Computed values

At the DFT (PBE) level, C15 Au₂Na (+1.5% [110] uniaxial strain, lateral dimensions fixed) shows a mean distance to the nearest neighbour of 2.970 Å, a shortest distance from Na to its first shell of neighbours of 3.288 Å and a longest distance from Na to its first shell of neighbours of 3.468 Å.

At the mBJ level, ordered In₀.₅Ga₀.₅Se [I222] shows a computed band gap of 0.38 eV.

According to DFT (r2SCAN), As4 Au3 La3 [I4̄3d] has a hole mass (harmonic mean over directions) of 1.237 m_e.

According to SevenNet-0 (machine-learned potential), S7 Sn3 Te1 Ti1 [R3m] has an energy of formation of -0.58 eV/atom.

In the lab, MgGeN2 (Pna21) shows a band gap of 4.28 eV (film, optical transmittance). According to GW (G₀W₀@PBE), MgGeN2 [R3m] has a computed band gap of 1.34 eV.

At the vdW-DF level, F7 K2 Mn2 Rb1 [I4/mmm] (+1% (001) biaxial strain) (remark: not the ground state) shows a largest spin moment on one atom of 4.639 μB.

According to DFT (r2SCAN), Cu1 N2 Rb1 Ti1 [P4̄m2] (uniaxial strain ∥ [100]: +1.5%) has a volume of 16.8 Å³/atom.

At the DFT (PBE) level, Ag2 Nb1 O6 Ta1 [R3] (-2% (0001) biaxial strain) shows a volume of 12.3 Å³/atom.